DFT results

| Crystal | Space group | System | Theory | Remark | Static εr | observed |
|---|---|---|---|---|---|---|
| BiOBr | Pnma | +2.25% biaxial strain in the (001) plane, other dimensions held | DFT-r2SCAN | - | 29.7 | - |
| cubic HfO2 | Fm-3m | - | DFT-PBEsol | - | 33.8 | static permittivity 22 (single crystal, 298 K, stabilized with 15% yttria) |
| LaYO3 | P3m1 | - | DFT (LDA) | - | 20.3 | LaYO3 (Pnma): static permittivity 29 (film, La2O3 and Y2O3 combined 1:1) |
| Na2NiO2 | Cmc21, #36 | - | DFT-PBE | doubtful | 9.2 | - |
| GaN | P63/mmc, #194 | - | DFT-PBEsol | - | 50.3 | GaN (P63mc): static permittivity 9 (300 K) |
| zinc blende GeC | - | - | DFT-r2SCAN | - | 10.5 | - |
| InAl2As3 | I-4m2, #119 | - | DFT (LDA) | doubtful | 13.2 | - |
| WN2 | P-6m2, #187 | - | DFT-PBE | - | 13.9 | - |
| AlGaN2 | P3m1, #156 | -1.5% strain along [1-100], no Poisson relaxation | DFT-PBE | - | 9.5 | - |
| β-Ge3N4 | P63/m, #176 | initialized in the P63 phase | DFT-PBE | - | 10.3 | Ge3N4 (phase not stated): static permittivity 6.5 (film) |
| α-Si3N4 | - | biaxial ε∥ = -1.5%, (10-10) plane | DFT-PBEsol | - | 8.2 | unstrained Si3N4 (α, P31c): static permittivity 7.68 (CVD, at 35 GHz, density 3.15 g/cm3) |
| KI | Pm-3m | +0.8% biaxial strain in the (110) plane | DFT-PBEsol | - | 9.6 | unstrained KI (phase not stated): static permittivity 5.1 (temperature doubtful, printed as about 20 K) |
| LiF2H | R-3m, #166 | - | DFT-PBE | - | 8.5 | - |
| Al2O3 | P3121, #152 | - | DFT-PBEsol | - | 7.6 | Al2O3 (phase not stated): static permittivity 10 (alumina) |
| ScGa2AlN4 | P-42m, #111 | - | DFT-r2SCAN | - | 10.4 | - |
| SnSi3C4 | P-43m, #215 | uniaxial [111] strain of -1.2% | DFT-r2SCAN | - | 10.9 | - |
| RbBiF6 | R-3, #148 | - | DFT-PBEsol | - | 6.7 | - |
| Ga4P3As | Amm2, #38 | uniaxial [100] strain of +2.25% | DFT-r2SCAN | - | 12.1 | - |
| rock salt NaBr | Fm-3m, #225 | - | DFT-PBE | - | 7.4 | static permittivity 6.4 (table mostly at 300 K) |
| CuInS2 | P63/mmc, #194 | - | DFT-PBEsol | doubtful | 11.3 | CuInS2 (I-42d): static permittivity 10.2 (4.2 K, exciton series in photoluminescence) |
| CdZn3S3Se | Pm, #6 | (001) biaxial strain, ε∥ = +1.5%, ε⊥ = 0 | DFT-PBEsol | - | 9.8 | - |
| NaSi2N3 | Cmc21, #36 | -2.4% strain along [010], no Poisson relaxation | DFT-PBEsol | - | 8.2 | - |
| w-BAs | - | biaxial ε∥ = -1%, (0001) plane | DFT-PBE | - | 9.8 | - |
| YInN2 | Cmmm | - | DFT-PBEsol | doubtful | 43.5 | - |
| YSc2InN4 | R3m, #160 | - | DFT-PBE | - | 56.0 | - |
| tetragonal PbTiO3 | P4mm, #99 | biaxial ε∥ = +2.4%, (100) plane | DFT-PBEsol | - | 86.2 | unstrained PbTiO3 (perovskite, P4mm): static permittivity 200 (approximate value) |
| Cd2SnGeO6 | R3, #146 | lattice parameters set to Zn2SnGeO6 values | DFT-PBE | - | 20.6 | - |
| PbGe2SiO8 | P2, #3 | lattice parameters set to SnGe2SiO8 values | DFT-PBE | doubtful | 17.3 | - |
| zinc-blende BeS | F-43m | -3% uniaxial strain along [001], other dimensions held | PBEsol+D3(BJ)-ATM | - | 7.1 | - |
| SrBiO2I | Cmcm, #63 | - | DFT-PBEsol | - | 13.6 | - |
| InSbCl3I3 | P3, #143 | - | PBE+D3(BJ) | - | 14.7 | - |
| dolomite-type MgCdC2O6 | R-3, #148 | - | DFT-PBE | - | 8.3 | - |